1. K₂Mg₃SiP₄ (C222): HSE06 energy of formation -0.63 eV per atom
2. cesium hexafluorogermanate (Cs₂GeF₆) (P-3m1): r²SCAN (remark: without LO-TO splitting) top optical phonon 597 cm⁻¹ [expt.: Cs2GeF6 (Fm-3m): highest zone-centre phonon 614 cm⁻¹ (powder, Raman)]
3. Be₂AlF₇ (R-3): r2SCAN+rVV10 net moment 0.00 μB per atom
4. MgAlGe (P4/nmm): r²SCAN share of sunlight that a flat surface absorbs 33 %, plasmonic quality −ε1/ε2 at 250 nm 1.92, reflectance at 250 nm 77 %, transmittance of daylight through a film 10 nm thick 29 %, contrast of the reflectance between polarisations at 250 nm 2 points, ratio of the second-greatest to the greatest of the three principal plasma energies 1
5. Ti₂Cu₂In (P4/mbm), wavelength: 300, thickness: 10: r2SCAN, for the best-conducting or the mean polarisation (remark: above a zero of ε1 at 0.46 eV that is too damped to count) energy of the lowest plasmon for the best-conducting or the mean polarisation 14.45 eV
6. ScAlSi (Cmcm): linear response in PBEsol electron-phonon coupling λ 0.27
7. Ce₂SbON (Cccm), temperature: 300: Boltzmann equation in PET-OMat, on a structure that the potential relaxed and DFT didn't share of the lattice thermal conductivity that is tunnelling between modes at 300 K by the Boltzmann equation in a learned potential 3 %, share of the heat-carrying phonons' scattering that is by four-phonon collisions at 300 K by the Boltzmann equation in a learned potential 11 %, free path beyond which half of the heat is carried at 300 K by the Boltzmann equation in a learned potential 17.1 nm
8. Li2NiSi (R-3m): r²SCAN density 3.53 g/cm³, energy above competing phases -1 meV/atom, cohesive energy 3.50 eV/atom, states at Fermi level 0.37 per eV per atom